crystal	space group	case	observed	theory	result
wurtzite cadmium sulfide	-	+3% biaxial strain in the (0001) plane	unstrained CdS (P63mc): volume 25.12 Å³/atom (diffraction)	CHGNet 0.3.0+D3(BJ) (machine-learned potential)	cell volume per atom 25.7 Å³ per atom
TaSi₂C₃	P3m1, trigonal	-1.5% uniaxial strain along [0001]	-	PBEsol	a-axis length 3.167 Å; c lattice constant 7.925 Å; ρ 6.591 g/cm³; average nearest-neighbor distance ⟨dNN⟩ 1.923 Å; d_min(Si–first shell) 1.891 Å; distance from Si to its farthest first-shell neighbor 1.914 Å
24R-silicon carbide	-	-1.5% biaxial strain in the (0001) plane	unstrained SiC (24-layer polytype, R3m): volume 10.37 Å³/atom (diffraction)	Tersoff (force field)	cell volume per atom 9.8 Å³ per atom
cubic ZrO2	Fm-3m	-	C44 60 GPa (cubic, single crystal, Y2O3-stabilised, 4-20 wt% Y2O3), Poisson's ratio 0.31 (cubic, 298 K); ZrO2 (phase not stated): longitudinal speed of sound 7020 m/s (ceramic, sample density 5.70 g/cm3), transverse speed of sound 3660 m/s (ceramic, sample density 5.70 g/cm3)	PBEsol	elastic stiffness c44 66.52 GPa; polycrystalline Poisson's ratio ν (Hill average) 0.311; longitudinal sound velocity vl (polycrystalline) 7.989 km/s; polycrystalline transverse sound velocity 4.187 km/s; Debye temperature (elastic) 630.0 K